First-principles data

Crystal & Symmetry & Case & Method & Remark & Result & experiment \\
\hline
ScAlN2 & P3m1 & -1.2% uniaxial strain along [11-20] & DFT (PBEsol) & doubtful & directionally averaged hole effective mass (harmonic mean) 4.791 m0 & - \\
orthorhombic KScSTe & Pmm2, no. 25 & - & DFT (r2SCAN) & doubtful & me* 2.20 m0 & - \\
hexagonal TaNbC2 & P-6, no. 174 & -2.4% (0001) biaxial strain & DFT (PBEsol) & - & atomic volume 11.5 Å³/atom & - \\
zinc-blende CuCl & F-43m & started as R3m & DFT (PBEsol) & doubtful & longitudinal acoustic velocity (polycrystalline average) 4.130 km s⁻¹ & longitudinal speed of sound 3.512 km/s (zincblende, Hill average from single-crystal stiffnesses, ultrasonic pulse) \\
trigonal MgHgTe2 & P3m1, no. 156 & - & DFT (PBE) & - & incompressibility 34 GPa & - \\
orthorhombic Mo2S3Te & Imm2, no. 44 & - & PBE+D3(BJ) & - & maximum first-shell S–neighbour separation r_max 2.418 Å & - \\
tetragonal La2MnAlO6 & P4/mmm, no. 123 & under an applied pressure of 4 GPa & DFT (PBEsol) & doubtful & spin polarization around the Fermi energy -54.70 % & - \\
monoclinic TaWMo6 & Pm, no. 6 & -1% (001) biaxial strain & EAM (force field) & - & atomic volume 15.7 Å³/atom & - \\
cubic perovskite PbSnO3 & Pm-3m, no. 221 & - & RPBE & - & calculated band gap 1.56 eV & PbSnO3 (Fd-3m): band gap 2.8 eV (powder, UV-vis diffuse reflectance) \\
monoclinic NbTaO4 & Cm, no. 8 & - & DFT (r2SCAN) & - & average DOS within approximately ±0.2 eV of the Fermi level 0.506 states/eV per atom & - \\
FeCo3 & Cmmm & - & SCAN & - & atomic volume 11.0 Å³/atom & - \\
monoclinic HfTiS4 & Pc, no. 7 & - & TPSS & doubtful: it includes the strain energy of another functional's geometry & enthalpy of formation -1.30 eV atom⁻¹ & - \\
trigonal TaSnSe4 & P-3m1, no. 164 & same cell size and shape as VSnSe4 & PBE+D3(BJ) & - & average nearest-neighbour interatomic distance 2.649 Å; average distance from the Ta site to its 6 nearest neighbors 2.626 Å & - \\
monoclinic VSnS4 & P2/m, no. 10 & same cell size and shape as VSnSe4 & DFT (LDA) & - & total magnetic moment per atom 0.00 μB per atom & - \\
MgSnN2 & R3m & +2% uniaxial strain along [0001] & SevenNet-0+D3(BJ) (machine-learned potential) & - & minimum optical phonon frequency ω_min at the Γ point (imaginary modes negative) 128.6 1/cm & - \\
cubic Cs3Bi & Fm-3m, no. 225 & under an applied pressure of 2 GPa & MACE-MPA-0+D3(BJ) (machine-learned potential) & - & atomic volume 43.0 Å³/atom & - \\
GeSiO4 & Cmmm & - & DFT (PBE) & - & calculated minimum vertical band gap 2.390 eV & - \\
rhombohedral Fe2O3 & R-3c, no. 167 & +1% (10-10) biaxial strain & rigid-ion Morse (force field) & - & strain energy Es 2.297 meV/atom; average in-plane stress (tensile positive) 3.839 GPa & - \\
trigonal Li6Pb5Al & P3m1, no. 156 & same cell size and shape as Li6In5Al & DFT (PBEsol) & - & calculated band gap 0.00 eV & - \\
tetragonal ZnSnO2 & P4mm, no. 99 & - & PBEsol+D3(BJ) & - & calculated band gap 1.40 eV & - \\
tetragonal ScGaAl2N4 & P-42m, no. 111 & -0.8% (001) biaxial strain & PET-MAD-S 1.6 (machine-learned potential) & - & strain energy Es 1.078 meV/atom; average in-plane stress (tensile positive) -1.880 GPa & - \\
tetragonal Fe2RhCo & P4/mmm, no. 123 & shear strain of +2.25% between the [100] and [001] directions & vdW-DF-C09 & - & average DOS within approximately ±0.2 eV of the Fermi level 0.823 states/eV per atom; mean magnitude of the group velocity on the Fermi surface 2.841 10⁵ m/s; spin polarization around the Fermi energy -65.98 %; highest spin moment of any atom 2.895 μ_B; strain energy Es 2.772 meV/atom; stress in shear 2.783 GPa & - \\
orthorhombic HfSnO4 & Cmmm, no. 65 & uniaxially strained by -2% along [010] & PBE0@PBE & - & calculated band gap 4.97 eV & - \\
monoclinic Mo2Sn3S10 & C2/m, no. 12 & - & rev-vdW-DF2 & - & minimum first-shell distance around Sn 2.538 Å; maximum first-shell Sn–neighbour separation r_max 2.614 Å & - \\